Computed values

3R-InSe, at a pressure of 4.5 GPa
functional: PBEsol on HSE06 bands with spin–orbit coupling
directionally averaged electron mobility at 300 K: 1457 cm²/(V s)
μ_n (⊥ c, T = 300 K): 1173 cm²/(V s)
mobility of electrons parallel to the c axis at T = 300 K: 2024 cm²/(V s)
directionally averaged hole mobility at 300 K: 153.8 cm²/(V s)
basal-plane hole mobility at 300 K: 39.44 cm²/(V s)
μ_h along c at 300 K: 382.4 cm²/(V s)
measured: InSe (R3m): electron mobility 1390 cm²/(V s) (3.2e+14 carriers per cm³, in the basal plane, 295 K, Hall mobility, Hall effect); InSe (phase not stated) at ambient pressure: hole mobility 5 cm²/(V s)

SnSiO₄ [Cmmm, No. 65]
functional: PBEsol on HSE06 bands with spin–orbit coupling
directionally averaged electron mobility at 300 K: 321.9 cm²/(V s)
average electron mobility μ_e parallel to the strain plane at 300 K: 288.4 cm²/(V s)
out-of-plane electron mobility at 300 K under in-plane strain: 388.7 cm²/(V s)

GaBP₂ [P-4m2, No. 115], at a pressure of 4 GPa
functional: PBEsol on HSE06 bands with spin–orbit coupling
directionally averaged electron mobility at 300 K: 1529 cm²/(V s)
mobility of electrons parallel to the c axis at T = 300 K: 2301 cm²/(V s)
directionally averaged hole mobility at 300 K: 856.4 cm²/(V s)
basal-plane hole mobility at 300 K: 797.4 cm²/(V s)

Ba₂SrSb₂ [P-3m1, No. 164]
functional: PBEsol on HSE06 bands with spin–orbit coupling
directionally averaged electron mobility at 300 K: 92.47 cm²/(V s)
μ_n (⊥ c, T = 300 K): 94.30 cm²/(V s)
mobility of electrons parallel to the c axis at T = 300 K: 88.81 cm²/(V s)
directionally averaged hole mobility at 300 K: 80.46 cm²/(V s)
basal-plane hole mobility at 300 K: 41.36 cm²/(V s)
μ_h along c at 300 K: 158.7 cm²/(V s)